DFT results

tetragonal Hg₂SnSiBi₄ in I4̄ was studied in DFT-HSE06, where its volume equals 36.0 Å³ per atom.
trigonal B₂Al₂P₃As in P3m1 was studied in DFT-PBEsol, where its volume equals 16.4 Å³ per atom.
rhombohedral Mg₂Cu₃S₄Te in R3m was studied in DFT-HSE06, where its volume equals 21.1 Å³ per atom.
tetragonal SrCuGe₃ in I4mm was studied in DFT-PBEsol, where its volume equals 19.5 Å³ per atom.
rhombohedral Ti₂Ru₃Bi₂ in R3m was studied in r2SCAN+SOC, where its volume equals 17.8 Å³ per atom.
Within DFT-r2SCAN, cubic double perovskite strontium aluminum tantalate (at 2.5 GPa) is found to have a volume of 11.7 Å³ per atom.
Within MACE-MPA-0 (machine-learned potential), rhombohedral silver orthoarsenate in R3c is found to have a volume of 15.4 Å³ per atom. Measurements on Ag3AsO4 (P-43n) find a volume of 14.31 Å³/atom (diffraction).
Within DFT-PBEsol, hexagonal zirconium orthosilicate in P6₃mc is found to have a volume of 23.4 Å³ per atom. When ZrSiO4 (I41/amd) is measured, the volume is 10.88 Å³/atom (diffraction).
Within DFT-PBEsol, SrRh2Sn2 in I4/mmm is found to have a volume of 22.1 Å³ per atom.
Within DFT-r2SCAN, W2TiSiC4 in P3m1 (+1% biaxial strain in the (0001) plane) is found to have a volume of 12.4 Å³ per atom.
Within EAM (force field), orthorhombic AgAl in Pmma is found to have a volume of 17.0 Å³ per atom. Measurements on AgAl (R-3m) find a volume of 17.18 Å³/atom (diffraction).
Ti2MoC in C2/m was studied in DFT-r2SCAN, where its volume equals 13.2 Å³ per atom.
Cs2SnPbSb2 in Pm was studied in optB86b-vdW, where its volume equals 41.6 Å³ per atom.
Within DFT-PBEsol, monoclinic CsRbH₂S₂ in Pm is found to have a volume of 27.7 Å³ per atom.
Within MACE-MPA-0 (machine-learned potential), monoclinic Ti₂CrMn₂Fe in C2/m is found to have a volume of 13.0 Å³ per atom.
Within DFT-PBEsol, AlSb in P42/mnm (-1.5% uniaxial strain along [110]) is found to have a volume of 30.7 Å³ per atom. Experiment gives unstrained AlSb (F-43m) a volume of 28.86 Å³/atom (diffraction).
Within PET-OMAD-S (machine-learned potential), In2SSe2 in Imm2 is found to have a volume of 27.6 Å³ per atom.
Within DFT-r2SCAN, monoclinic MgY₂F₈ in C2/m (-1.5% uniaxial strain along [010]) is found to have a volume of 12.8 Å³ per atom.
Within DFT-PBEsol, hexagonal molybdenum in P6/mmm is found to have a volume of 15.6 Å³ per atom. As measured, Mo (Im-3m) has a volume of 15.58 Å³/atom (diffraction).
orthorhombic Ag₁₀PtAu in Fmmm was studied in EAM (force field), where its volume equals 16.6 Å³ per atom.
Within r2SCAN+rVV10, HfZrSe2Te2 in C2/m is found to have a volume of 28.6 Å³ per atom.
Within DFT-PBEsol, orthorhombic LaTaN₂O in Pmc2₁ is found to have a volume of 13.1 Å³ per atom.
tetragonal silicon ditelluride in I4̄2d (-0.8% uniaxial strain along [001]) was studied in DFT-r2SCAN, where its volume equals 34.6 Å³ per atom.
Within r2SCAN-L, half-Heusler MgPtSb is found to have a volume of 21.0 Å³ per atom.
ScRuCoIn in F-43m was studied in DFT-r2SCAN, where its volume equals 15.6 Å³ per atom.
NaLiTa2S4 in P-3m1 (-0.5% biaxial strain in the (0001) plane) was studied in DFT-HSE06, where its volume equals 16.4 Å³ per atom.
Within DFT-PBEsol, tetragonal tin tetrafluoride in I4₁md (remark: doubtful) is found to have a volume of 13.9 Å³ per atom. As measured, SnF4 (I4/mmm) has a volume of 13.01 Å³/atom (diffraction).
Within revTPSS, tetragonal Ta₂WB₂ in P4/mbm is found to have a volume of 12.1 Å³ per atom.
Within DFT-PBEsol, tetragonal RhPt in P4/mmm is found to have a volume of 14.3 Å³ per atom.
hexagonal tungsten(IV) selenide in P6₃mc was studied in rVV10, where its volume equals 21.5 Å³ per atom. When WSe2 (P63/mmc) is measured, the volume is 20.26 Å³/atom (diffraction).
Within r2SCAN+rVV10, orthorhombic Ca₂PdNiZn in Imm2 (at 20 GPa) is found to have a volume of 16.3 Å³ per atom.
orthorhombic ZnHg₃Te₄ in Amm2 was studied in PET-MAD-S 1.6 (machine-learned potential), where its volume equals 33.6 Å³ per atom.